Simulation summary

When In2NP [R3m, #160] is calculated with r²SCAN, the volume per atom is 20.4 Å^3/atom.
We ran rigid-ion Morse (force field) on akimotoite (MgSiO3) [R-3] (at 6 GPa) and found that its volume per atom is 9.0 Å^3/atom. As measured, MgSiO3 (R-3) at ambient pressure has a volume of 8.75 Å³/atom (diffraction).
When fcc Ir [Fm-3m] (at 4 GPa) is calculated with MEAM (force field), the volume per atom is 14.0 Å^3/atom. When Ir (Fm-3m) at ambient pressure is measured, the volume is 14.15 Å³/atom (diffraction).
We ran GFN1-xTB (tight binding) on Nb (external pressure of 6 GPa) and found that its volume per atom is 18.1 Å^3/atom. Experiment gives Nb (Im-3m) at ambient pressure a volume of 18.07 Å³/atom (diffraction).
We ran PBE on WV2 [Fd-3m, #227] and found that its volume per atom is 14.2 Å^3/atom.
When VNbCN [Pmm2, #25] is calculated with MACE-MPA-0 (machine-learned potential), the volume per atom is 10.2 Å^3/atom.
We ran LDA on TaTiC2 [R-3m, #166] and found that its volume per atom is 10.2 Å^3/atom.
When KYSe2 [R-3m, #166] is calculated with PBEsol, the volume per atom is 28.1 Å^3/atom.
We ran PBE on MgO and found that its volume per atom is 9.8 Å^3/atom. In the lab, MgO (Fm-3m) shows a volume of 9.34 Å³/atom (diffraction).
When YZr3B8 [P6/mmm, #191] is calculated with PBE, the volume per atom is 10.7 Å^3/atom.
We ran PET-OMAD-S (machine-learned potential) on AlB2-type NbB2 (external pressure of 2 GPa) and found that its volume per atom is 9.0 Å^3/atom.
When rock-salt CaS [Fm-3m, #225] is calculated with r²SCAN, the volume per atom is 23.2 Å^3/atom. When it is measured, the volume is 23.03 Å³/atom (diffraction).
We ran PBEsol on AuCu3-type ScPd3 and found that its volume per atom is 15.3 Å^3/atom. As measured, it has a volume of 15.50 Å³/atom (diffraction).
We ran AM05 on BAlP2 [P-4m2, #115] and found that its volume per atom is 15.9 Å^3/atom.
When ZrCu [P4/nmm, #129] is calculated with r²SCAN, the volume per atom is 17.3 Å^3/atom.
When AlBN2 [P3m1] is calculated with PET-OMat-S (machine-learned potential), the volume per atom is 8.4 Å^3/atom.
When calcite CaCO3 [R-3c] (at 5 GPa) is calculated with r2SCAN+rVV10, the volume per atom is 11.5 Å^3/atom. As measured, CaCO3 (R-3c) at ambient pressure has a volume of 12.29 Å³/atom (298 K, diffraction).
We ran PW91 on InAlO3 [R3m, #160] (biaxially strained by -2.4% in the (0001) plane) and found that its volume per atom is 11.0 Å^3/atom.
When diamond cubic Sn (-1.6% [110] uniaxial strain) is calculated with r²SCAN, the volume per atom is 35.1 Å^3/atom. When unstrained Sn (Fd-3m) is measured, the volume is 34.19 Å³/atom (diffraction).
When rutile RuO2 (+1% [001] uniaxial strain) is calculated with LDA, the volume per atom is 10.1 Å^3/atom. In the lab, unstrained RuO2 (P42/mnm) shows a volume of 10.45 Å³/atom (diffraction).
When α-Mg3Sb2 (-1% [11-20] uniaxial strain) is calculated with MACE-MPA-0 (machine-learned potential), the volume per atom is 26.9 Å^3/atom. In the lab, unstrained Mg3Sb2 (P-3m1) shows a volume of 26.18 Å³/atom (diffraction).
When LaYS2 [P4/mmm, #123] is calculated with PBEsol, the volume per atom is 22.5 Å^3/atom.
We ran PBEsol on ZrNbN2 [P-6m2] and found that its volume per atom is 11.0 Å^3/atom.
When Mg8SiGe3 [Pm-3m, #221] is calculated with r²SCAN, the volume per atom is 21.4 Å^3/atom.
We ran PBE on rock-salt PbSe [Fm-3m, #225] and found that its volume per atom is 29.9 Å^3/atom. When it is measured, the volume is 28.67 Å³/atom (298 K, diffraction).
We ran PBEsol on B2 PdIn and found that its volume per atom is 17.1 Å^3/atom.
When cubic AlP (+2% [111] uniaxial strain) is calculated with LAK, the volume per atom is 21.0 Å^3/atom.
When GaAs (external pressure of 1.5 GPa) is calculated with PBE, the volume per atom is 23.2 Å^3/atom. Measurements on GaAs (F-43m) at ambient pressure find a volume of 22.59 Å³/atom (diffraction).
When NbTaMo2 [Fm-3m] is calculated with LDA, the volume per atom is 16.0 Å^3/atom.
We ran PET-OMat-S (machine-learned potential) on CsCl-type LiAg and found that its volume per atom is 16.1 Å^3/atom. Measurements on LiAg (Pm-3m) find a volume of 15.90 Å³/atom (diffraction).
When rock-salt BaS [Fm-3m, #225] (biaxially strained by -1.5% in the (111) plane) is calculated with PBEsol, the volume per atom is 31.4 Å^3/atom. In experiments on unstrained BaS (Fm-3m), the volume is 32.58 Å³/atom (diffraction).
When Ga2AlP3 [I-4m2, #119] is calculated with GFN1-xTB (tight binding), the volume per atom is 22.1 Å^3/atom.